Compound	Symmetry	Theory	V/N [Å³ per atom]	observed
germanium(II) sulfide	Cmcm	rev-vdW-DF2	20	GeS (Pnma): volume = 20.48 Å³/atom (diffraction)
hafnium titanate	P2₁/c	PBEsol+U	11	-